Compound & Symmetry & Case & expt. & Theory & Remark & Result \\
\hline
ordered ZnAl$_{0.5}$Ga$_{1.5}$O$_4$ & R-3m & - & - & r²SCAN+D4 & - & ε(0) 9.9 \\
GaBN$_2$ & Cm & - & - & r2SCAN & - & avg. distance from Ga to its 4 NNs 1.892 angstrom; avg. distance from B to its 4 NNs 1.660 angstrom \\
Sc$_2$GeSe & R-3m & - & - & PBEsol & - & computed band gap E$_g$ 0.00 eV \\
YMo$_5$ & P4/mmm & - & - & r2SCAN & - & volume per atom 17.4 A^3/atom \\
W$_2$O$_3$ & R-3c & - & - & HSEsol+SOC & - & computed band gap E$_g$ 0.00 eV \\
CaIr$_2$SiGe & I4mm & (100) in-plane biaxial strain of -1% & - & r2SCAN & without LO-TO splitting & highest Γ-point phonon frequency 420 1/cm \\
TaNb2C2 & P4/mbm & - & - & r2SCAN & - & volume per atom 12.1 A^3/atom \\
CsCl-type CoHf & - & - & - & r²SCAN+rVV10 & - & density of states N(E) averaged over approximately E$_F$ ± 0.4 eV 0.432 states/eV per atom; degree of spin polarisation around E$_F$ 64.58 %; highest spin magnetic moment among all atomic sites 1.403 μB \\
ordered AlAs$_{0.2}$Sb$_{0.8}$ & R3m & - & - & mBEEF & doubtful: it includes the strain energy of another functional's geometry & E$_f$ -0.34 eV/atom \\
LiBeAs & P4/nmm & - & volume 14.57 Å³/atom (diffraction) & PET-MAD-S 1.6 (machine-learned potential) & - & volume per atom 14.3 A^3/atom \\
HfNi2As2 & P-3m1 & - & - & PBEsol & - & volume per atom 15.5 A^3/atom \\
F & R-3m & at 6 GPa & - & PBEsol+D3 & - & volume per atom 10.7 A^3/atom \\